Computed values

formula & symmetry & theory & result & expt. \\
\hline
24R-SiC & R3m & r²SCAN & volume 10.3 Å³/atom & volume 10.37 Å³/atom (24-layer polytype, diffraction) \\
TeSeO$_4$ & P$\bar{4}$, tetragonal & r²SCAN & formation energy -0.88 eV/atom & - \\